DFT results

triclinic Cs2LuGaO4(11-1) (P1) / DFT-r2SCAN / γ_surf 0.8 J m-2
tetragonal HgZnGeS4 (I-4) / r²SCAN+rVV10 / G 19 GPa / E-modulus 51 GPa
tetragonal Au2Sn2Si3P6 (I-42m) / r²SCAN+rVV10 / formation energy -0.2 eV atom⁻¹
rhombohedral InGaO3 (R3c) / DFT-r2SCAN / cell volume per atom 11 Å3/atom; vs experiment: InGaO3 (P63/mmc): volume 11.42 Å³/atom (diffraction)
tetragonal Ho8Th (I4/mmm) / r²SCAN with the coupling to phonons / r2SCAN Sommerfeld coefficient 52.54 mJ/(mol K²)
hexagonal BeAlAsTe(11-20) (P6_3mc) / DFT-r2SCAN / ionization energy 5.6 eV
rhombohedral ordered SrZr0.5Ti0.5B2O6 (R-3) / DFT-r2SCAN / density ρ 3.88 g cm⁻³ / E_hull (compound itself excluded from the hull) 13 meV per atom / energy of cohesion 6.75 eV atom⁻¹
cubic ordered Mg0.25Zn0.75O (Pm-3m) / DFT-r2SCAN / formation energy -1.9 eV atom⁻¹
ZnBe2S3 (I-4m2), temperature: 300, grain: 20 / Boltzmann equation in r²SCAN / isotropic average of the lattice thermal conductivity tensor at 300 K (Boltzmann transport, r2SCAN meta-GGA) 29.16 W/m·K / smallest eigenvalue of the κL tensor at 300 K (r2SCAN-BTE) 18.04 W/m·K / lattice thermal conductivity anisotropy ratio κ_max/κ_min at 300 K (BTE, r2SCAN) 1.92 / average relative linewidth ⟨Γ/ω⟩ at 300 K from the r2SCAN phonon Boltzmann equation 0.62 % / wave-like tunneling fraction of the lattice thermal conductivity at 300 K from the Boltzmann transport equation with r2SCAN 0.49 % / r²SCAN κl,avg at T = 300 K and grain size d = 20 nm 6.1 W/m·K
monoclinic La3YIn4Bi4Sb4(102) (Pm) / r²SCAN+rVV10 / γ_surf 0.8 J m-2
tetragonal LiGa3Sb2S2 (P-4m2) / DFT-r2SCAN / density ρ 4.47 g cm⁻³ / E_hull (compound itself excluded from the hull) 107 meV per atom / energy of cohesion 3.24 eV atom⁻¹
trigonal HgGa2Si6Se2 (P-3m1) / r²SCAN+rVV10 / cell volume per atom 23 Å3/atom
monoclinic CaDyTiNbO4N2 (P2_1) / DFT-r2SCAN / formation energy -2.8 eV atom⁻¹
trigonal Pt2TiO6 (P321) / r²SCAN+U / formation energy -1.5 eV atom⁻¹
Nb6AlSn (Pm-3) / DFT-PBEsol / G 45 GPa / E-modulus 124 GPa
rhombohedral ordered MgSe0.5S0.5 (R-3m) / DFT-r2SCAN / total magnetic moment per atom 0.0 μB/atom
cubic CF4(310) (I-43m) / r²SCAN+rVV10 / ionization energy 10.8 eV
baddeleyite-type NbON (P21/c), (11-1) surface / r²SCAN+rVV10 / γ_surf 1.6 J m-2
orthorhombic TiVB2 (Amm2) / DFT-r2SCAN / r2SCAN resistivity of a square wire of width 8 nm at 300 K 14.3 μΩ-cm
NaCl-type SmBi / DFT-r2SCAN / electron-phonon resistivity at 300 K 26 μΩ-cm
orthorhombic RhBi3 (Pnma) / r²SCAN+D4 / formation energy -0.1 eV atom⁻¹
3R-MoS2 (R3m) / DFT-HSE06 / calculated band gap 1.4 eV
monoclinic Tl3FeS4(001) (C2) / DFT-r2SCAN (remark: perhaps lowered by a distortion) / γ_surf 0.3 J m-2
RbBaTiTaO6 (Cmc21) / DFT-r2SCAN / total magnetic moment per atom 0.0 μB/atom
Ca3(BO3)2 (Pnnm) / DFT-r2SCAN / G 50 GPa / E-modulus 128 GPa
cubic Fe4AlSi3 (Im-3m) / DFT-PBEsol / smallest principal value of the phonon-limited resistivity tensor at 300 K 7.50 μΩ-cm / ρ_max/ρ_min over crystal directions 1.00 / electron-phonon resistivity at 77 K in the Ziman approximation 0.48 μΩ-cm / phonon-limited (1/ρ)(dρ/dT) at T = 300 K 0.424 % per K / electron momentum relaxation time at 300 K (Drude model) 31.7 fs / unscreened plasma energy ħω_p calculated with the PBEsol functional 4.54 eV
orthorhombic KNiF5 (P2_12_12_1) / DFT-r2SCAN / density ρ 3.45 g cm⁻³ / E_hull (compound itself excluded from the hull) -27 meV per atom / energy of cohesion 3.58 eV atom⁻¹
Sc2S3 (Cmc21) / HSEsol / calculated smallest valence-to-conduction band separation at the same k-point 2.67 eV / density ρ 2.97 g cm⁻³ / E_hull (compound itself excluded from the hull) 19 meV per atom; vs experiment: Sc2S3 (Fddd): band gap 2.8 eV, density 2.91 g/cm³
tetragonal ScAg3 (I4/mmm) / r²SCAN, from the Fermi surface / average plasma frequency ωp 4.64 eV
CsCl-type CoGa / r²SCAN, with independent particles / film k at 248 nm 1.85 / optical constant n of the film at a wavelength of 248 nm 3.14
rhombohedral TiSnO3 (R-3) / DFT-HSE06 / formation energy -2.4 eV atom⁻¹
tetragonal ScTaCN (P4/nmm) / DFT-r2SCAN / cell volume per atom 11 Å3/atom